We ran GGA-PBEsol on ordered CuIn0.5Ga0.5O2 (P-3m1) (+1% uniaxial strain along [0001]) (remark: without LO-TO splitting) and found that its maximum zone-center phonon frequency (no LO-TO splitting) is 708 cm^-1.

We ran MACE-MPA-0 (machine-learned potential) on cadmium metagermanate (R-3c) (remark: without LO-TO splitting) and found that its maximum zone-center phonon frequency (no LO-TO splitting) is 674 cm^-1.

We ran MACE-MPA-0 (machine-learned potential) on TiNi4GeO8 (F-43m) (remark: not the ground state; without LO-TO splitting) and found that its maximum zone-center phonon frequency (no LO-TO splitting) is 730 cm^-1.

We ran PET-OMAD-S (machine-learned potential) on Sn4Cu3Au (P-6m2) (remark: without LO-TO splitting) and found that its maximum zone-center phonon frequency (no LO-TO splitting) is 233 cm^-1.

When ZnTe (F-43m) (+3% biaxial strain in the (001) plane, other dimensions held) is calculated with GGA-PBEsol (remark: without LO-TO splitting), the maximum zone-center phonon frequency (no LO-TO splitting) is 168 cm^-1. Experiment gives unstrained ZnTe (zinc blende, F-43m) a highest zone-centre phonon of 177 cm⁻¹ (single crystal, 300 K, off-resonance Raman).

We ran GGA-PBE on CuPt-ordered InGaP2 (R3m) (remark: without LO-TO splitting) and found that its maximum zone-center phonon frequency (no LO-TO splitting) is 338 cm^-1. Experiment gives InGaP2 (alloy, F-43m) a highest zone-centre phonon of 372 cm⁻¹ (infrared transmission).

We ran MACE-MPA-0 (machine-learned potential) on Pt2TiSc (Amm2) (remark: without LO-TO splitting) and found that its maximum zone-center phonon frequency (no LO-TO splitting) is 218 cm^-1.

We ran MACE-MPA-0 (machine-learned potential) on ordered W0.5Mo0.5O3 (P4mm) (at 4.5 GPa) (remark: without LO-TO splitting) and found that its maximum zone-center phonon frequency (no LO-TO splitting) is 997 cm^-1.